TlFe3Te3 (P63/m): calculated and measured properties

Volume. Calculations give 24.21 Å³/atom with PET-OMat-S (machine-learned potential), 23.5 Å³/atom with r²SCAN, 21.42 Å³/atom with LDA, 23.72 Å³/atom with SevenNet-l3i5 (machine-learned potential), 22.55 Å³/atom with r²SCAN+rVV10, 23.54 Å³/atom with PBE, 23.93 Å³/atom with CHGNet 0.3.0 (machine-learned potential) and 21.64 Å³/atom with PBEsol. Experiment gives 22.84 Å³/atom (diffraction).

Lattice constant c. Calculations give 4.146 Å with PBEsol and 4.249 Å with PBE. Measurements give 4.223 Å (diffraction).

Lattice constant a. Calculations give 9.464 Å with PBE and 9.186 Å with PBEsol. Experiment gives 9.35 Å (diffraction).